formula & space group & system & theory & calculated band gap [eV] & experiment \\
\hline
hexagonal gallium nitride & - & (0001) in-plane biaxial strain of +2.4% & HSE06@PBE & 2.57 & unstrained GaN (wurtzite, P63mc): band gap = 3.4 eV (optical) \\
tetragonal Sr3V2O7 & I4/mmm, tetragonal & at the lattice parameters of Sr3Hf2O7 & DFT-PBE & 0.00 & - \\